Relaxed structures from a DFT study of B on O's site in SrBi2Ta2O9 (Cmc21)

They can include metastable forms and reference structures, such as a clean host or a free molecule. Learned potentials proposed many of the starting structures, and made any amorphous part.

A periodic cell (BBi16O71Sr8Ta16, atomic moments summing to 0.7 μB), relaxed in r2SCAN with forces of up to 0.48 eV/Å left:
112
Lattice="0 0 -11.1166 0 11.1055 -5.5583 12.5713 -2.7764 0" pbc="T T T"
O 3.707 9.954 -16.234
O 10.403 8.386 -15.517
O 6.287 8.404 -15.134
O 12.528 3.891 -14.063
O 8.611 4.546 -14.133
Ta 2.09 6.914 -14.059
O 3.924 7.305 -14.125
Ta 10.466 4.162 -14.032
Sr 12.555 6.935 -13.994
Bi 5.041 3.965 -13.5
Bi 7.563 6.77 -13.503
Bi 5.045 9.568 -13.544
O 10.407 2.696 -12.738
O 2.076 5.495 -12.711
O 1.691 8.282 -12.669
O 10.497 8.25 -12.748
O 10.853 5.492 -12.649
O 6.356 2.744 -12.323
O 6.27 5.473 -12.33
O 6.344 8.246 -12.315
O 8.617 6.58 -11.377
Sr 12.53 -1.348 -11.261
O 8.591 1.006 -11.33
O 12.531 1.597 -11.301
O 3.954 3.817 -11.333
Ta 2.094 4.103 -11.282
Sr 12.567 4.129 -11.263
Ta 10.472 6.92 -11.259
O 12.559 7.152 -11.289
O 3.964 9.327 -11.299
Ta 2.112 9.671 -11.276
Ta 10.448 1.383 -11.241
Bi 7.483 -1.205 -10.773
Bi 5.044 7.113 -10.799
Bi 7.539 4.343 -10.748
Bi 4.927 1.601 -10.525
B 3.078 -0.208 -9.893
O 10.851 0.032 -9.865
O 1.735 2.73 -9.942
O 10.411 2.842 -9.945
O 2.054 5.538 -9.932
O 10.857 5.564 -9.883
O 1.681 8.307 -9.89
O 10.456 8.353 -9.946
O 6.318 5.723 -9.579
O 6.286 8.455 -9.562
O 6.255 0.082 -9.49
O 6.35 2.956 -9.463
O 0.061 1.112 -8.591
Ta 2.201 1.291 -8.573
Sr 12.538 6.952 -8.573
O 3.946 7.269 -8.616
Ta 10.466 -1.381 -8.483
O 8.628 -1.006 -8.507
O 12.556 3.905 -8.498
Sr 0.048 4.114 -8.475
Ta 10.472 4.181 -8.455
O 8.637 4.628 -8.482
Ta 2.118 6.89 -8.533
O 4.028 2.078 -8.411
Bi 5.109 9.642 -8.134
Bi 5.015 4.029 -7.951
Bi 7.512 6.807 -7.981
Bi 7.552 1.243 -7.942
O 10.436 2.701 -7.173
O 10.466 8.24 -7.172
O 2.111 -0.061 -7.113
O 10.897 -0.062 -7.096
O 1.748 2.724 -7.098
O 2.11 5.494 -7.149
O 10.914 5.534 -7.067
O 1.738 8.273 -7.112
O 6.22 8.312 -6.776
O 6.258 -0.041 -6.749
O 6.332 2.746 -6.729
O 6.279 5.56 -6.692
O 8.618 0.976 -5.788
O 12.553 1.578 -5.751
Ta 1.819 9.643 -5.763
Ta 10.483 1.343 -5.699
Sr 0.04 1.355 -5.733
O 3.986 3.814 -5.716
Sr 12.539 4.048 -5.696
Ta 2.118 4.086 -5.739
O 8.57 6.59 -5.735
Ta 10.389 6.916 -5.682
O 12.542 7.268 -5.628
Bi 7.558 -1.186 -5.218
Bi 5.032 1.591 -5.223
Bi 7.538 4.306 -5.189
Bi 5.089 7.012 -5.192
O 10.453 2.811 -4.405
O 2.055 5.557 -4.375
O 1.607 8.293 -4.353
O 2.085 -0.019 -4.328
O 10.849 0.002 -4.319
O 1.703 2.764 -4.323
O 10.865 5.577 -4.327
O 6.232 0.052 -3.977
O 6.316 2.838 -3.986
O 6.247 5.616 -3.988
O 12.549 -1.633 -2.974
O 8.603 -1.061 -3.013
O 3.943 1.723 -2.987
Ta 10.453 -1.387 -2.91
Ta 2.091 1.377 -2.939
Sr 12.566 1.371 -2.926
Bi 7.531 1.262 -2.35
O 2.026 -0.052 -1.557
O 1.681 2.744 -1.564
O 10.825 -0.047 -1.53
O 6.246 -0.09 -1.233

A periodic cell (BBi16O71Sr8Ta16, charge +2, atomic moments summing to 0.8 μB), relaxed in r2SCAN with forces of up to 0.28 eV/Å left:
112
Lattice="0 0 -11.1166 0 11.1055 -5.5583 12.5713 -2.7764 0" pbc="T T T"
O 3.752 10.15 -16.166
O 10.336 8.371 -15.469
O 1.702 8.348 -15.42
O 6.332 8.406 -15.142
O 8.605 4.506 -14.177
O 12.546 3.954 -14.087
O 3.972 7.278 -14.096
Ta 10.474 4.159 -14.025
Sr 12.512 6.869 -13.952
Ta 2.108 6.956 -14.01
Bi 5.052 4.001 -13.547
Bi 7.593 6.761 -13.484
Bi 5.093 9.515 -13.537
O 10.475 2.73 -12.695
O 2.047 5.529 -12.665
O 10.472 8.269 -12.704
O 1.68 2.762 -12.64
O 10.815 5.501 -12.633
O 1.693 8.305 -12.635
O 6.432 2.738 -12.411
O 6.291 5.461 -12.335
O 6.363 8.238 -12.316
O 8.603 1.041 -11.389
O 3.979 3.824 -11.413
Sr 12.504 -1.317 -11.296
Ta 2.127 4.135 -11.266
O 8.594 6.552 -11.325
O 3.962 9.33 -11.314
Ta 10.453 1.391 -11.222
O 12.55 1.568 -11.223
Sr 0.003 6.911 -11.229
Ta 10.465 6.922 -11.226
O 12.527 7.138 -11.239
Ta 2.103 9.68 -11.22
Bi 5.198 1.549 -10.978
Bi 7.53 -1.248 -10.842
Bi 7.548 4.36 -10.757
Bi 5.006 7.122 -10.791
O 1.795 2.742 -9.854
O 10.448 2.829 -9.889
O 2.095 5.547 -9.89
O 10.833 5.564 -9.85
O 1.689 8.333 -9.861
O 10.434 8.358 -9.904
B 3.091 -0.082 -9.791
O 10.792 0.011 -9.838
O 6.344 0.111 -9.645
O 6.269 2.864 -9.562
O 6.313 8.426 -9.588
O 6.245 5.632 -9.526
O 3.717 0.837 -8.987
O 12.557 -1.717 -8.648
O 3.972 7.31 -8.627
Ta 10.352 -1.376 -8.454
Sr 12.554 1.455 -8.471
O 8.608 4.593 -8.474
O 0.012 6.746 -8.459
Ta 2.124 6.92 -8.492
Sr 12.555 6.951 -8.522
O 8.54 -1.04 -8.441
Ta 1.832 1.393 -8.419
Ta 10.455 4.205 -8.43
Bi 5.119 9.604 -8.188
Bi 7.51 1.261 -8.045
Bi 5.068 4.124 -8
Bi 7.513 6.812 -7.999
O 10.911 -0.068 -7.093
O 1.967 -0.028 -7.081
O 1.726 2.738 -7.092
O 10.478 2.728 -7.137
O 2.127 5.528 -7.11
O 1.815 8.337 -7.059
O 10.479 8.283 -7.118
O 10.898 5.559 -7.05
O 6.274 -0.051 -6.812
O 6.252 2.701 -6.84
O 6.221 5.515 -6.783
O 6.24 8.321 -6.779
O 8.624 0.989 -5.775
O 3.97 3.789 -5.758
O 8.545 6.578 -5.79
Ta 10.479 1.349 -5.695
Sr 12.559 4.093 -5.675
Ta 2.114 4.171 -5.662
O 0.012 4.362 -5.738
Ta 10.367 6.93 -5.664
Ta 1.854 9.695 -5.718
Sr 12.564 -1.418 -5.594
O 12.567 7.271 -5.589
Bi 7.571 -1.17 -5.298
Bi 5.009 1.605 -5.209
Bi 7.571 4.292 -5.181
Bi 5.081 7.032 -5.146
O 10.473 2.795 -4.372
O 2.099 -0.004 -4.301
O 10.85 0.012 -4.3
O 1.721 2.785 -4.298
O 2.098 5.578 -4.326
O 10.839 5.585 -4.318
O 6.259 0.044 -4.021
O 6.332 2.839 -4.038
O 6.279 5.625 -4.026
O 12.55 -1.62 -2.951
O 8.6 -1.012 -2.975
O 3.977 1.751 -2.963
Ta 10.455 -1.372 -2.891
Ta 2.111 1.41 -2.905
Sr 0.007 4.175 -2.896
Bi 7.652 1.2 -2.484
O 2.05 0.012 -1.496
O 10.834 -0.013 -1.524
O 6.311 -0.064 -1.295

A periodic cell (BBi16O71Sr8Ta16, charge +5), relaxed in r2SCAN with forces of up to 0.52 eV/Å left:
112
Lattice="0 0 -11.1166 0 11.1055 -5.5583 12.5713 -2.7764 0" pbc="T T T"
O 3.889 9.898 -16.353
O 10.433 8.357 -15.42
O 1.82 8.46 -15.331
O 6.301 8.3 -15.07
O 8.61 4.514 -14.187
O 12.543 3.995 -14.127
Ta 10.47 4.165 -14.012
Ta 2.079 6.975 -13.971
O 3.968 7.139 -13.953
Sr 12.483 6.885 -13.947
Bi 5.086 4.209 -13.747
Bi 7.605 6.803 -13.519
Bi 4.926 9.305 -13.305
O 10.543 2.751 -12.656
O 1.932 5.508 -12.694
O 10.536 8.307 -12.678
O 1.678 2.761 -12.632
O 10.802 5.526 -12.631
O 1.686 8.286 -12.589
O 6.399 2.853 -12.521
O 6.309 5.489 -12.374
O 6.374 8.205 -12.21
O 3.961 3.959 -11.519
O 8.537 1.134 -11.386
Sr 12.461 -1.312 -11.289
Ta 2.033 4.144 -11.282
O 8.589 6.603 -11.306
Ta 10.364 1.387 -11.206
Bi 4.922 1.992 -11.248
Sr 12.513 4.123 -11.216
Ta 10.436 6.938 -11.219
O 3.931 9.243 -11.243
Ta 2.046 9.684 -11.181
O 0.006 9.942 -11.239
O 0.018 4.29 -11.127
Bi 7.294 -1.31 -10.894
Bi 7.529 4.339 -10.816
Bi 4.973 7.041 -10.678
B 4.403 -0.281 -9.939
O 2.004 2.722 -9.866
O 10.436 2.829 -9.871
O 2.133 5.576 -9.929
O 10.849 5.573 -9.86
O 10.452 8.345 -9.861
O 5.777 -0.113 -9.766
O 10.739 -0.006 -9.837
O 1.684 8.346 -9.808
O 6.117 2.937 -9.7
O 6.281 5.621 -9.498
O 6.285 8.415 -9.533
O 3.586 0.584 -9.251
O 0.208 1.05 -8.715
O 3.952 7.253 -8.581
Ta 10.268 -1.364 -8.451
Sr 12.521 1.424 -8.457
O 0.022 6.732 -8.478
Ta 2.094 6.866 -8.515
Sr 12.505 6.99 -8.516
O 8.472 -1.085 -8.377
Ta 1.998 1.413 -8.375
Ta 10.453 4.221 -8.431
O 8.618 4.644 -8.427
Bi 5.075 9.666 -8.19
Bi 5.097 4.176 -8.017
Bi 7.569 6.799 -8
Bi 7.445 1.201 -7.892
O 2.111 -0.074 -7.114
O 10.917 -0.067 -7.123
O 1.843 2.729 -7.068
O 10.516 2.769 -7.119
O 2.083 5.486 -7.135
O 10.935 5.594 -7.05
O 10.564 8.313 -7.072
O 1.792 8.294 -7.038
O 6.237 2.72 -6.859
O 6.174 -0.115 -6.772
O 6.248 5.559 -6.766
O 6.204 8.366 -6.715
O 8.592 1.065 -5.975
O 8.57 6.629 -5.778
Ta 1.967 9.614 -5.777
Ta 10.482 1.36 -5.709
O 12.555 1.546 -5.724
O 3.988 3.887 -5.654
Sr 12.52 4.083 -5.662
Sr 12.523 -1.387 -5.59
Ta 2.144 4.202 -5.615
Ta 10.383 6.933 -5.649
O 0.149 10.073 -5.513
Bi 7.494 -1.263 -5.273
Bi 4.969 1.621 -5.162
Bi 7.627 4.27 -5.202
Bi 5.087 7.007 -5.185
O 10.444 2.766 -4.351
O 2.067 5.654 -4.368
O 2.124 0.009 -4.284
O 10.741 -0.003 -4.318
O 1.735 2.811 -4.288
O 10.842 5.577 -4.326
O 6.345 2.858 -4.077
O 6.214 0.04 -4.032
O 6.325 5.604 -4.041
O 0.003 1.202 -2.956
O 3.961 1.783 -2.963
Ta 10.408 -1.363 -2.872
O 8.561 -1.066 -2.891
Ta 2.093 1.42 -2.889
Sr 12.514 1.399 -2.907
Bi 7.604 1.204 -2.482
O 10.808 0.024 -1.521
O 2.126 0.048 -1.425
O 6.237 -0.016 -1.342

A periodic cell (BBi16O71Sr8Ta16, charge +4, atomic moments summing to 0.8 μB), relaxed in r2SCAN with forces of up to 0.61 eV/Å left:
112
Lattice="0 0 -11.1166 0 11.1055 -5.5583 12.5713 -2.7764 0" pbc="T T T"
O 1.781 8.393 -15.39
O 10.411 8.367 -15.412
O 6.278 8.349 -15.041
O 12.55 4.006 -14.098
O 8.622 4.504 -14.147
Ta 10.481 4.162 -14.003
Sr 12.497 6.852 -13.953
Ta 2.084 6.964 -14
O 3.98 7.131 -14.039
Bi 5.074 4.229 -13.696
Bi 7.601 6.819 -13.496
Bi 4.929 9.379 -13.267
O 10.502 8.31 -12.681
O 10.575 2.75 -12.644
O 1.707 2.793 -12.64
O 10.82 5.529 -12.624
O 1.945 5.562 -12.629
O 1.735 8.329 -12.631
O 6.358 2.848 -12.473
O 6.321 5.503 -12.346
O 6.367 8.216 -12.195
O 3.997 4.002 -11.515
O 8.546 1.158 -11.352
Sr 12.487 -1.283 -11.312
Ta 2.072 4.175 -11.261
O 8.613 6.582 -11.274
O 0.04 9.985 -11.308
Ta 10.375 1.392 -11.198
Bi 4.891 1.993 -11.181
Sr 12.566 4.121 -11.227
Ta 10.458 6.943 -11.221
O 3.972 9.251 -11.185
Ta 2.077 9.692 -11.194
O 0.049 4.255 -11.09
Bi 7.206 -1.238 -10.844
Bi 7.543 4.354 -10.759
Bi 4.975 7.066 -10.662
B 4.176 -0.568 -10.211
O 2.154 2.657 -9.882
O 10.471 2.836 -9.87
O 10.91 5.592 -9.863
O 10.482 8.355 -9.866
O 5.427 -0.137 -9.794
O 2.99 0.01 -9.77
O 10.753 -0.008 -9.832
O 2.141 5.54 -9.847
O 1.686 8.336 -9.845
O 6.119 2.908 -9.647
O 6.275 5.626 -9.475
O 6.306 8.412 -9.51
O 0.197 1.058 -8.657
Ta 10.249 -1.355 -8.45
Sr 12.556 1.434 -8.458
O 8.648 4.642 -8.476
O 0.026 6.729 -8.462
Ta 2.095 6.919 -8.478
Sr 12.555 7.011 -8.519
O 3.966 7.315 -8.538
O 8.458 -1.051 -8.393
Ta 1.985 1.355 -8.433
Ta 10.493 4.233 -8.434
Bi 5.047 9.62 -8.137
Bi 5.1 4.198 -7.971
Bi 7.594 6.823 -7.971
Bi 7.502 1.266 -7.82
O 10.902 -0.059 -7.123
O 2.318 -0.03 -7.118
O 1.863 2.716 -7.132
O 10.501 2.779 -7.117
O 2.094 5.543 -7.076
O 10.954 5.606 -7.05
O 10.545 8.329 -7.072
O 1.728 8.365 -7.053
O 6.187 -0.085 -6.788
O 6.269 2.757 -6.811
O 6.275 5.564 -6.755
O 6.292 8.38 -6.718
O 8.6 1.085 -5.931
O 12.554 1.538 -5.763
O 8.591 6.618 -5.777
Ta 10.513 1.374 -5.704
O 4.004 3.883 -5.664
Sr 12.568 4.094 -5.661
Ta 2.148 4.178 -5.655
Ta 1.929 9.674 -5.744
Sr 12.544 -1.373 -5.603
Ta 10.409 6.946 -5.646
O 4.007 9.533 -5.564
O 0.091 10.099 -5.491
Bi 7.513 -1.246 -5.207
Bi 7.62 4.307 -5.18
Bi 4.953 1.641 -5.109
Bi 5.047 7.05 -5.134
O 2.1 0.008 -4.281
O 10.768 0.011 -4.32
O 1.723 2.781 -4.322
O 10.481 2.771 -4.342
O 2.03 5.569 -4.31
O 10.84 5.576 -4.316
O 6.22 0.058 -4.01
O 6.346 2.876 -4.034
O 6.332 5.64 -4.009
O 3.969 1.798 -2.971
O 12.56 -1.55 -2.932
Ta 10.426 -1.352 -2.875
O 8.571 -1.049 -2.932
Ta 2.093 1.438 -2.898
Sr 12.565 1.406 -2.905
Bi 7.561 1.241 -2.458
O 2.092 0.047 -1.457
O 10.805 0.034 -1.517
O 6.185 0.041 -1.301

A periodic cell (BBi16O71Sr8Ta16, charge -3), relaxed in r2SCAN:
112
Lattice="0 0 -11.1166 0 11.1055 -5.5583 12.5713 -2.7764 0" pbc="T T T"
O 10.185 8.43 -15.599
O 1.739 8.413 -15.378
O 6.292 8.411 -15.13
O 12.567 3.948 -14.096
O 8.624 4.556 -14.052
Ta 10.46 4.162 -14.008
Ta 2.115 6.938 -14.007
O 3.96 7.3 -14.045
Sr 0.005 9.613 -13.944
Bi 5.041 4.004 -13.541
Bi 7.57 6.754 -13.542
Bi 5.008 9.498 -13.518
O 10.485 2.672 -12.78
O 2.064 5.441 -12.79
O 10.24 8.123 -12.771
O 1.72 2.705 -12.592
O 10.88 5.454 -12.572
O 1.695 8.223 -12.573
O 6.316 2.729 -12.36
O 6.291 5.47 -12.35
O 6.313 8.23 -12.333
O 8.562 1.075 -11.37
O 3.992 3.874 -11.399
O 0.014 10.017 -11.357
O 12.561 1.58 -11.253
O 8.62 6.503 -11.254
O 3.957 9.243 -11.269
Sr 12.566 -1.347 -11.211
Ta 10.43 1.374 -11.2
Ta 2.126 4.151 -11.205
Sr 0 6.894 -11.19
Ta 10.463 6.926 -11.237
Ta 2.111 9.703 -11.235
Bi 7.555 4.339 -10.784
Bi 7.591 -1.181 -10.656
Bi 4.932 1.597 -10.654
Bi 5.022 7.113 -10.744
O 2.407 0.101 -10.042
O 10.426 2.92 -10.012
O 2.123 5.695 -10.02
O 10.49 8.43 -9.988
O 10.673 0.12 -9.814
O 1.897 2.893 -9.819
O 10.931 5.627 -9.813
O 1.65 8.404 -9.809
O 6.199 0.112 -9.569
O 6.321 2.913 -9.583
O 6.289 5.641 -9.568
O 6.307 8.421 -9.573
O 8.441 -0.885 -8.596
O 4.113 1.896 -8.597
O 3.928 7.314 -8.571
B 0.002 1.175 -8.526
O 8.653 4.581 -8.533
O 0 6.624 -8.54
Ta 10.511 -1.462 -8.426
Ta 2.065 1.313 -8.419
Sr 0.001 4.068 -8.402
Ta 10.498 4.188 -8.447
Ta 2.079 6.959 -8.448
Sr 0.005 9.761 -8.41
Bi 7.565 1.116 -8.013
Bi 4.996 3.911 -8.034
Bi 7.563 6.748 -8.005
Bi 5.045 9.562 -7.969
O 2.347 -0.215 -7.218
O 10.433 2.682 -7.199
O 2.131 5.45 -7.203
O 10.491 8.218 -7.225
O 10.949 5.482 -7.052
O 1.645 8.252 -7.05
O 10.664 -0.078 -6.979
O 1.915 2.695 -6.97
O 6.227 -0.077 -6.768
O 6.292 5.483 -6.767
O 6.291 8.192 -6.816
O 6.293 2.737 -6.743
O 8.646 6.484 -5.867
O 3.949 9.251 -5.862
O 12.562 1.58 -5.781
O 8.55 1.081 -5.676
Ta 10.416 1.364 -5.684
Ta 2.152 4.143 -5.676
Ta 10.461 6.948 -5.662
Ta 2.129 9.725 -5.66
O 0.014 10.022 -5.663
Sr 12.57 -1.326 -5.633
O 4.009 3.881 -5.625
Sr 0.003 6.897 -5.626
Bi 7.516 4.301 -5.277
Bi 5.086 7.076 -5.271
Bi 7.521 -1.197 -5.194
Bi 5.039 1.591 -5.224
O 2.117 0.107 -4.431
O 10.473 2.894 -4.425
O 2.076 5.678 -4.429
O 10.85 5.635 -4.266
O 10.852 0.092 -4.239
O 1.704 2.871 -4.236
O 6.235 0.089 -4.022
O 6.311 2.858 -4.003
O 6.327 5.651 -4.019
O 8.614 -1.057 -3.021
O 0.005 1.174 -2.958
O 3.95 1.78 -2.985
Ta 10.461 -1.369 -2.897
Ta 2.107 1.413 -2.893
Sr 12.564 1.406 -2.851
Bi 7.495 1.24 -2.392
O 2.105 -0.117 -1.671
O 10.83 -0.069 -1.481
O 6.255 -0.1 -1.253

A periodic cell (BBi16O71Sr8Ta16, charge -1), relaxed in r2SCAN with forces of up to 0.46 eV/Å left:
112
Lattice="0 0 -11.1166 0 11.1055 -5.5583 12.5713 -2.7764 0" pbc="T T T"
O 1.724 8.373 -15.414
O 10.713 8.369 -15.404
O 6.33 8.435 -15.108
O 0.045 6.687 -14.11
O 3.954 7.334 -14.075
Ta 10.473 4.191 -14.004
O 8.639 4.562 -14.045
Ta 2.098 6.942 -14.005
Sr 0.024 9.716 -13.964
Bi 5.029 4.05 -13.557
Bi 7.578 6.748 -13.535
Bi 5.01 9.479 -13.486
O 2.115 5.408 -12.834
O 10.531 2.752 -12.696
O 10.296 8.232 -12.661
O 1.719 2.698 -12.637
O 10.924 5.52 -12.613
O 1.7 8.206 -12.593
O 6.29 2.698 -12.394
O 6.287 5.464 -12.338
O 6.327 8.226 -12.306
O 8.566 1.099 -11.394
O 4.008 3.849 -11.415
O 0.022 4.351 -11.251
O 8.613 6.492 -11.293
Ta 10.451 6.932 -11.253
O 3.968 9.257 -11.304
O 0.041 9.988 -11.346
Sr 0.022 1.417 -11.203
Ta 10.428 1.374 -11.225
Ta 2.139 4.113 -11.246
Sr 12.556 4.12 -11.212
Ta 2.112 9.687 -11.233
Bi 5.095 1.609 -10.829
Bi 7.587 4.363 -10.744
Bi 5.053 7.09 -10.742
Bi 7.624 -1.168 -10.637
O 2.203 0.063 -10.084
O 2.11 5.674 -10.053
O 10.692 0.039 -9.906
O 1.942 2.812 -9.885
O 10.466 2.827 -9.902
O 10.481 8.357 -9.873
O 10.895 5.584 -9.846
O 1.701 8.387 -9.825
O 6.275 0.141 -9.567
O 6.318 2.895 -9.592
O 6.335 5.685 -9.559
O 6.322 8.411 -9.542
Ta 2.29 1.199 -8.554
O 8.625 4.566 -8.557
O 8.571 -0.902 -8.539
Sr 12.479 1.436 -8.511
O 12.559 3.944 -8.521
Ta 2.108 6.9 -8.5
O 3.945 7.281 -8.541
Ta 10.608 -1.37 -8.408
O 4.076 1.921 -8.371
Ta 10.469 4.203 -8.447
Sr 12.56 6.941 -8.439
B 0.186 1.564 -8.109
Bi 7.579 1.134 -8.009
Bi 4.983 3.941 -7.998
Bi 7.537 6.798 -7.98
Bi 5.052 9.582 -7.963
O 2.369 -0.271 -7.303
O 1.201 2.401 -7.3
O 2.05 5.34 -7.306
O 10.445 2.775 -7.102
O 10.86 5.554 -7.052
O 1.701 8.182 -7.056
O 10.45 8.323 -7.073
O 10.599 0.037 -6.986
O 6.26 -0.074 -6.759
O 6.318 8.255 -6.791
O 6.319 2.767 -6.744
O 6.294 5.516 -6.728
O 3.76 3.587 -5.969
O 12.55 1.606 -5.759
O 3.968 9.289 -5.82
Ta 2.106 9.623 -5.758
O 0.061 9.957 -5.796
Sr 12.522 4.146 -5.655
Ta 1.967 4.161 -5.69
O 8.656 6.65 -5.666
O 8.5 1.136 -5.578
Ta 10.348 1.386 -5.644
Ta 10.493 6.946 -5.64
Sr 12.428 -1.412 -5.498
Bi 5.035 1.577 -5.265
Bi 7.52 -1.206 -5.185
Bi 7.508 4.313 -5.249
Bi 5.091 7.138 -5.233
O 2.119 0.104 -4.476
O 2.162 5.605 -4.494
O 1.64 2.799 -4.319
O 10.494 2.876 -4.348
O 10.919 5.602 -4.271
O 10.82 0.072 -4.235
O 6.233 0.066 -3.984
O 6.272 2.894 -4.035
O 6.295 5.648 -3.986
O 8.593 -1.036 -2.962
O 3.935 1.8 -3.022
O 12.563 -1.638 -2.908
Ta 10.439 -1.371 -2.853
Ta 2.111 1.387 -2.92
Sr 12.547 1.393 -2.842
Bi 7.518 1.226 -2.451
O 2.168 -0.161 -1.728
O 10.855 -0.013 -1.509
O 6.251 -0.045 -1.207

A periodic cell (BBi16O71Sr8Ta16, charge +1), relaxed in r2SCAN with forces of up to 0.68 eV/Å left:
112
Lattice="0 0 -11.1166 0 11.1055 -5.5583 12.5713 -2.7764 0" pbc="T T T"
O 1.753 8.408 -15.375
O 10.599 8.386 -15.396
O 6.314 8.416 -15.128
O 0.042 6.703 -14.091
Ta 10.458 4.179 -13.975
O 8.626 4.534 -14.037
Sr 12.564 6.902 -13.984
Ta 2.11 6.956 -13.95
O 3.964 7.332 -14.04
Bi 7.544 6.745 -13.577
Bi 5.019 4.035 -13.549
Bi 5.013 9.485 -13.514
O 2.124 5.386 -12.832
O 10.504 8.32 -12.669
O 1.725 2.67 -12.619
O 10.513 2.745 -12.638
O 10.907 5.532 -12.609
O 1.691 8.2 -12.556
O 6.327 2.717 -12.391
O 6.27 5.486 -12.336
O 6.331 8.242 -12.326
O 3.986 3.828 -11.381
O 8.617 1.027 -11.288
O 0.031 4.362 -11.265
O 8.644 6.589 -11.347
O 3.962 9.319 -11.339
O 0.043 9.995 -11.321
Sr 0.021 1.369 -11.239
Ta 10.451 1.363 -11.199
Ta 2.116 4.099 -11.225
Sr 12.553 4.123 -11.191
Ta 10.477 6.923 -11.214
Ta 2.107 9.698 -11.217
Bi 5.106 1.617 -10.876
Bi 7.519 -1.185 -10.781
Bi 7.567 4.364 -10.757
Bi 5.062 7.093 -10.787
O 2.393 0.112 -10.229
O 2.113 5.669 -10.044
O 10.471 8.372 -9.877
O 10.901 0.002 -9.831
O 1.844 2.791 -9.846
O 10.476 2.79 -9.848
O 10.877 5.594 -9.844
O 1.734 8.412 -9.807
O 6.249 0.129 -9.593
O 6.337 2.889 -9.59
O 6.324 5.693 -9.579
O 6.309 8.418 -9.565
Ta 2.381 1.128 -8.64
O 8.624 4.563 -8.56
O 8.554 -0.922 -8.545
O 12.558 3.958 -8.53
Ta 2.112 6.891 -8.492
O 3.946 7.288 -8.508
Ta 10.409 -1.358 -8.412
Sr 12.457 1.499 -8.431
O 4.096 1.925 -8.378
Ta 10.459 4.197 -8.417
Sr 12.558 6.94 -8.413
B 0.267 1.523 -8.178
Bi 7.479 1.222 -8.047
Bi 4.977 3.986 -7.992
Bi 7.529 6.8 -7.993
Bi 5.016 9.545 -8.001
O 2.271 -0.304 -7.393
O 1.162 2.256 -7.371
O 2.067 5.308 -7.319
O 10.451 2.805 -7.056
O 10.469 8.313 -7.072
O 10.611 0.056 -7.003
O 10.86 5.563 -7.043
O 1.676 8.153 -7.04
O 6.245 -0.056 -6.777
O 6.305 2.767 -6.759
O 6.315 8.268 -6.798
O 6.282 5.515 -6.742
O 3.789 3.632 -5.961
O 3.97 9.235 -5.862
O 0.019 4.371 -5.768
Ta 2.113 9.586 -5.762
O 8.63 6.639 -5.683
O 0.065 9.959 -5.717
O 8.501 1.154 -5.557
Ta 10.334 1.387 -5.62
Sr 12.498 4.15 -5.617
Ta 2.007 4.227 -5.628
Ta 10.459 6.937 -5.629
Sr 12.415 -1.38 -5.45
Bi 5.014 1.57 -5.264
Bi 7.498 -1.202 -5.214
Bi 7.506 4.307 -5.248
Bi 5.068 7.123 -5.244
O 2.132 0.159 -4.533
O 2.197 5.677 -4.485
O 1.679 2.83 -4.314
O 10.513 2.853 -4.312
O 10.872 5.597 -4.256
O 10.807 0.077 -4.225
O 6.231 0.081 -3.996
O 6.277 2.866 -4.025
O 6.269 5.617 -3.989
O 3.948 1.782 -2.996
O 12.564 -1.625 -2.925
O 8.582 -1.038 -2.949
Ta 2.119 1.375 -2.91
Ta 10.42 -1.373 -2.838
Sr 12.543 1.389 -2.819
Bi 7.505 1.227 -2.514
O 2.14 -0.213 -1.788
O 10.853 -0.031 -1.477
O 6.24 -0.041 -1.23
